Computed values

## L12 PtCu3, +2.4% biaxial strain in the (001) plane
PBEsol+SOC results
remark: without LO-TO splitting
highest phonon wavenumber at q = 0 (without LO–TO splitting): 240 cm^-1

## MnAlSn intermetallic (Pnma, #62), +1.6% biaxial strain in the (001) plane
PET-OMat-S (machine-learned potential) results
remark: without LO-TO splitting
highest phonon wavenumber at q = 0 (without LO–TO splitting): 356 cm^-1

## CuAl intermetallic (Pm-3m, #221), +1.6% biaxial strain in the (001) plane
BEEF-vdW results
remark: without LO-TO splitting
highest phonon wavenumber at q = 0 (without LO–TO splitting): 250 cm^-1

## strontium iridium aluminum silicide (Sr2Ir2AlSi) (P4mm, #99)
hybrid DFT (HSE06) results
remark: without LO-TO splitting
highest phonon wavenumber at q = 0 (without LO–TO splitting): 364 cm^-1

## cobalt nickel cadmium nitride (Co2NiCdN) (P4/mmm, #123)
DFT (r2SCAN) results
remark: without LO-TO splitting
highest phonon wavenumber at q = 0 (without LO–TO splitting): 577 cm^-1

## ordered Sn0.5Ge0.2Si0.3 (Imm2, #44), -0.8% biaxial strain in the (100) plane
DFT (PBEsol) results
remark: without LO-TO splitting
highest phonon wavenumber at q = 0 (without LO–TO splitting): 398 cm^-1

## Sn2ZrS4Se2 (P3m1, #156)
MACE-MPA-0+D3(BJ) (machine-learned potential) results
remark: without LO-TO splitting
highest phonon wavenumber at q = 0 (without LO–TO splitting): 337 cm^-1

## copper scandium oxide (CuScO2) (Pna21, #33), on the lattice of CuGaO2
DFT (r2SCAN) results
remark: without LO-TO splitting
highest phonon wavenumber at q = 0 (without LO–TO splitting): 640 cm^-1

## Ba3Mn2O5 (Immm)
DFT (r2SCAN) results
remark: not the ground state; without LO-TO splitting
highest phonon wavenumber at q = 0 (without LO–TO splitting): 508 cm^-1

## PbSc2HfO6 (R3)
MACE-MPA-0 (machine-learned potential) results
remark: without LO-TO splitting
highest phonon wavenumber at q = 0 (without LO–TO splitting): 611 cm^-1

## MnAl5 intermetallic (P-62m, #189), +1% biaxial strain in the (0001) plane
vdW-DF3-opt1 results
remark: without LO-TO splitting
highest phonon wavenumber at q = 0 (without LO–TO splitting): 408 cm^-1

## sodium aluminum selenide (NaAlSe2) (R-3m, #166)
BEEF-vdW results
remark: without LO-TO splitting
highest phonon wavenumber at q = 0 (without LO–TO splitting): 358 cm^-1

## GaAl4P2As3 (I-4m2, #119)
GFN1-xTB (tight binding) results
remark: without LO-TO splitting
highest phonon wavenumber at q = 0 (without LO–TO splitting): 400 cm^-1

## MoPt3 intermetallic (Pmmn, #59)
DFT (PBEsol) results
remark: without LO-TO splitting
highest phonon wavenumber at q = 0 (without LO–TO splitting): 202 cm^-1

## HgPbSn2Te4 (P2/m)
PET-OMAD-S (machine-learned potential) results
remark: without LO-TO splitting
highest phonon wavenumber at q = 0 (without LO–TO splitting): 118 cm^-1

## K2SCl6 (Fm-3m, #225)
PET-MAD-S 1.6 (machine-learned potential) results
remark: without LO-TO splitting
highest phonon wavenumber at q = 0 (without LO–TO splitting): 367 cm^-1

## strontium manganese tin oxide (Sr2MnSnO6) (I4/m, #87), on the lattice of Sr2TiSnO6
PET-OMat-S (machine-learned potential) results
remark: without LO-TO splitting
highest phonon wavenumber at q = 0 (without LO–TO splitting): 659 cm^-1

## HfRhCo4 intermetallic (F-43m, #216)
MACE-MPA-0 (machine-learned potential) results
remark: without LO-TO splitting
highest phonon wavenumber at q = 0 (without LO–TO splitting): 257 cm^-1

## silver indium telluride (AgInTe2) (P-4m2, #115)
PET-OMAD-S (machine-learned potential) results
remark: without LO-TO splitting
highest phonon wavenumber at q = 0 (without LO–TO splitting): 173 cm^-1
experimental value: AgInTe2 (I-42d): highest zone-centre phonon 168 cm⁻¹ (far-infrared reflectivity)

## nickel cobalt antimonide (Ni6CoSb) (P-6m2, #187)
SevenNet-l3i5 (machine-learned potential) results
remark: without LO-TO splitting
highest phonon wavenumber at q = 0 (without LO–TO splitting): 280 cm^-1

## cesium gold phosphide (Cs3Au3P2) (R-3m, #166), +2.25% uniaxial strain along [11-20], other dimensions held
MACE-MPA-0 (machine-learned potential) results
remark: without LO-TO splitting
highest phonon wavenumber at q = 0 (without LO–TO splitting): 305 cm^-1

## PtCuAl2 intermetallic (I-4m2, #119)
DFT (PBEsol) results
remark: without LO-TO splitting
highest phonon wavenumber at q = 0 (without LO–TO splitting): 364 cm^-1

## HgZnSSe (P3m1), +1% biaxial strain in the (0001) plane
DFT (r2SCAN) results
remark: without LO-TO splitting
highest phonon wavenumber at q = 0 (without LO–TO splitting): 270 cm^-1

## cadmium mercury zinc telluride (CdHg2Zn2Te5) (R3m, #160)
DFT (r2SCAN) results
remark: without LO-TO splitting
highest phonon wavenumber at q = 0 (without LO–TO splitting): 186 cm^-1

## ZnHgSeTe (P3m1, #156), -3% biaxial strain in the (001) plane
DFT (r2SCAN) results
remark: without LO-TO splitting
highest phonon wavenumber at q = 0 (without LO–TO splitting): 219 cm^-1

## ruthenium silicide (Ru2Si) (Fm-3m, #225)
DFT (PBEsol) results
remark: without LO-TO splitting
highest phonon wavenumber at q = 0 (without LO–TO splitting): 405 cm^-1

## thortveitite (Sc2Si2O7) (C2/m, #12), -1.5% biaxial strain in the (100) plane
r2SCAN+D3(BJ)-ATM results
remark: without LO-TO splitting
highest phonon wavenumber at q = 0 (without LO–TO splitting): 1165 cm^-1

## Hf5Cd (P4/mmm), +2% uniaxial strain along [100], other dimensions held
DFT (PBEsol) results
remark: without LO-TO splitting
highest phonon wavenumber at q = 0 (without LO–TO splitting): 139 cm^-1

## δ-AuSn (P63/mmc, #194)
hybrid DFT (HSE06) results
remark: without LO-TO splitting
highest phonon wavenumber at q = 0 (without LO–TO splitting): 158 cm^-1

## Hf2NbGa intermetallic (P4/mmm, #123)
DFT (PBEsol) results
remark: without LO-TO splitting
highest phonon wavenumber at q = 0 (without LO–TO splitting): 184 cm^-1

## Ru (R-3m, #166)
GFN1-xTB (tight binding) results
remark: without LO-TO splitting
highest phonon wavenumber at q = 0 (without LO–TO splitting): 206 cm^-1

## beryllium silver titanium sulfide (BeAg2TiS4) (I-42m, #121)
DFT (LDA) results
remark: without LO-TO splitting
highest phonon wavenumber at q = 0 (without LO–TO splitting): 490 cm^-1